PBE predicts that tetragonal MnFePt$_{3}$Ni$_{3}$ (P$\bar{4}$m2, #115) has a lattice constant a of 3.748 Å, a lattice constant c of 7.556 Å, a density of 13.64 g/cm³ and a mean distance to the nearest neighbour of 2.602 Å.
PBE gives tetragonal HfZrSi$_{2}$O$_{8}$ (I$\bar{4}$m2, #119) a lattice constant a of 6.649 Å, a lattice constant c of 6.018 Å, a density of 5.666 g/cm³, a mean distance to the nearest neighbour of 1.723 Å, a shortest distance from Hf to its first shell of neighbours of 2.135 Å and a longest distance from Hf to its first shell of neighbours of 2.269 Å.
PBE gives orthorhombic Pt$_{3}$Zn$_{3}$GaSn (Amm2, #38) a lattice constant a of 4.283 Å, a lattice constant b of 7.272 Å, a lattice constant c of 8.336 Å, a density of 12.41 g/cm³ and a mean distance to the nearest neighbour of 2.647 Å.
r2SCAN gives monoclinic Na$_{3}$LiNb$_{4}$O$_{12}$ (C2, #5) (+0.75% biaxial strain in the (001) plane) a lattice constant a of 5.596 Å, a lattice constant b of 9.087 Å, a lattice constant c of 10.74 Å, a density of 3.888 g/cm³, a mean distance to the nearest neighbour of 1.976 Å and a shortest distance from O to its first shell of neighbours of 1.874 Å.
PBEsol gives monoclinic BaSrTi$_{2}$O$_{6}$ (Cm, #8) (-0.5% uniaxial strain along [100]) a lattice constant a of 5.567 Å, a lattice constant b of 5.578 Å, a lattice constant c of 7.926 Å, a density of 5.623 g/cm³, a mean distance to the nearest neighbour of 2.058 Å and a shortest distance from Sr to its first shell of neighbours of 2.671 Å.
PBE predicts that orthorhombic LaPb$_{2}$NbO$_{6}$ (Amm2, #38) (-1.5% biaxial strain in the (001) plane) has a lattice constant a of 7.925 Å, a lattice constant b of 6.476 Å, a lattice constant c of 7.211 Å, a density of 6.660 g/cm³, a mean distance to the nearest neighbour of 2.083 Å and a shortest distance from O to its first shell of neighbours of 1.826 Å.
r2SCAN gives orthorhombic WGeSi (Ibam, #72) (+2.4% uniaxial strain along [010]) a lattice constant a of 7.960 Å, a lattice constant b of 9.490 Å, a lattice constant c of 4.608 Å, a density of 10.86 g/cm³, a mean distance to the nearest neighbour of 2.609 Å and a shortest distance from Si to its first shell of neighbours of 2.609 Å.
PBEsol predicts that rhombohedral HfTa$_{4}$C$_{2}$N$_{3}$ (R3m, #160) (at 8 GPa) has a lattice constant a of 3.112 Å, a lattice constant c of 38.10 Å, a density of 15.10 g/cm³, a mean distance to the nearest neighbour of 2.180 Å and a mean distance from the Ta site to its 6 nearest neighbours of 2.192 Å.
PBE gives tetragonal TiFe$_{15}$Al$_{4}$ (P4/mmm, #123) a lattice constant a of 3.601 Å and a lattice constant c of 18.82 Å.
PBE predicts that tetragonal ordered Hf$_{0.5}$Zr$_{0.5}$O$_{2}$ (P$\bar{4}$m2, #115) (-0.8% uniaxial strain along [001]) has a lattice constant a of 3.608 Å, a lattice constant c of 5.213 Å, a density of 8.165 g/cm³, a mean distance to the nearest neighbour of 2.075 Å, a shortest distance from Hf to its first shell of neighbours of 2.070 Å and a longest distance from Hf to its first shell of neighbours of 2.070 Å.
PBE predicts that TiSiO4 (Pmma) (+0.75% biaxial strain in the (001) plane) has a lattice constant a of 5.523 Å, a lattice constant b of 5.717 Å, a lattice constant c of 7.929 Å, a density of 1.856 g/cm³, a mean distance to the nearest neighbour of 1.689 Å and a shortest distance from Si to its first shell of neighbours of 1.633 Å.
PBEsol gives GaPO4 (C2221) (+0.8% uniaxial strain along [010]) a lattice constant a of 6.986 Å, a lattice constant b of 7.086 Å, a lattice constant c of 6.949 Å, a density of 3.180 g/cm³, a mean distance to the nearest neighbour of 1.589 Å and a shortest distance from P to its first shell of neighbours of 1.541 Å. Experiment gives GaPO4 (C2221) a = 6.967, b = 6.967, c = 6.866 Å (diffraction, on the paper's own axes). Experiment gives unstrained GaPO4 (orthorhombic (pseudotetragonal), C2221) a density of 3.26 g/cm³ (metastable modification, X-ray density).
PBEsol gives monoclinic ScRh$_{3}$Co$_{3}$P$_{4}$ (Pm, #6) (-3.6% uniaxial strain along [010]) a lattice constant a of 6.750 Å, a lattice constant b of 3.421 Å, a lattice constant c of 6.729 Å, a density of 8.050 g/cm³, a mean distance to the nearest neighbour of 2.285 Å and a shortest distance from Co to its first shell of neighbours of 2.186 Å.
PBEsol gives tetragonal WTiO$_{4}$ (P$\bar{4}$2$_{1}$m, #113) (+4.5% biaxial strain in the (001) plane) a lattice constant a of 4.977 Å, a lattice constant c of 5.515 Å, a density of 7.190 g/cm³, a mean distance to the nearest neighbour of 1.987 Å, a shortest distance from O to its first shell of neighbours of 1.978 Å and a longest distance from O to its first shell of neighbours of 2.112 Å.
r2SCAN predicts that Mg2ZnO3 (P-3m1) (+1.2% biaxial strain in the (0001) plane) has a lattice constant a of 3.027 Å, a lattice constant c of 14.53 Å, a density of 4.666 g/cm³, a mean distance to the nearest neighbour of 2.119 Å, a shortest distance from O to its first shell of neighbours of 2.109 Å and a longest distance from O to its first shell of neighbours of 2.145 Å.
PBE+U predicts that monoclinic Mn$_{2}$TiV$_{2}$O$_{8}$ (P2$_{1}$/c, #14) has a lattice constant a of 6.747 Å, a lattice constant b of 8.577 Å, a lattice constant c of 6.000 Å and a β of the conventional cell of 114.6 °.
PBE predicts that orthorhombic InGaPSb (Pmm2, #25) has a lattice constant a of 4.254 Å, a lattice constant b of 4.314 Å, a lattice constant c of 6.129 Å, a density of 4.980 g/cm³ and a mean distance to the nearest neighbour of 2.559 Å.
PBEsol predicts that tetragonal PbSnSeTe (P4/mmm, #123) has a lattice constant a of 4.406 Å, a lattice constant c of 6.199 Å, a density of 7.346 g/cm³, a mean distance to the nearest neighbour of 3.100 Å, a shortest distance from Sn to its first shell of neighbours of 3.100 Å and a longest distance from Sn to its first shell of neighbours of 3.116 Å.
PBEsol gives K2Li2AsBr (R3m, #160) (pressurized to 0.5 GPa) a lattice constant a of 5.027 Å, a lattice constant c of 25.93 Å, a density of 2.167 g/cm³, a mean distance to the nearest neighbour of 2.853 Å, a shortest distance from Br to its first shell of neighbours of 3.137 Å and a longest distance from Br to its first shell of neighbours of 3.299 Å.
PBE predicts that triclinic CaCuV$_{4}$O$_{12}$ (P$\bar{1}$, #2) has a lattice constant a of 5.425 Å, a lattice constant b of 7.009 Å, a lattice constant c of 7.251 Å, a density of 3.303 g/cm³, a mean distance to the nearest neighbour of 1.764 Å and a shortest distance from O to its first shell of neighbours of 1.634 Å.
r2SCAN predicts that monoclinic GaAlAsP (Cm, #8) has a lattice constant a of 6.821 Å, a lattice constant b of 11.81 Å, a lattice constant c of 6.819 Å, a density of 3.897 g/cm³, a mean distance to the nearest neighbour of 2.389 Å and a β of the conventional cell of 109.5 °.
PBE gives rhombohedral Al$_{4}$HfZrC$_{5}$ (R3m, #160) (+0.8% biaxial strain in the (0001) plane) a lattice constant a of 3.368 Å, a lattice constant c of 40.92 Å, a density of 5.425 g/cm³, a mean distance to the nearest neighbour of 2.099 Å, a shortest distance from Al to its first shell of neighbours of 1.948 Å and a longest distance from Al to its first shell of neighbours of 2.182 Å.
r2SCAN predicts that ZrN (P63/mmc) (+0.5% uniaxial strain along [0001]) has a lattice constant a of 3.184 Å, a lattice constant c of 5.516 Å, a density of 7.216 g/cm³, a mean distance to the nearest neighbour of 2.298 Å, a shortest distance from N to its first shell of neighbours of 2.298 Å and a longest distance from N to its first shell of neighbours of 2.298 Å. In the lab, unstrained ZrN (fcc, Fm-3m) shows a density of 7.32 g/cm³.
rev-vdW-DF2 predicts that Ge2SbGaTe5 (P3m1) (P3m1 order with 20% unlike pairs) has a lattice constant a of 4.195 Å, a lattice constant c of 16.77 Å, a density of 6.335 g/cm³ and a mean distance to the nearest neighbour of 2.928 Å.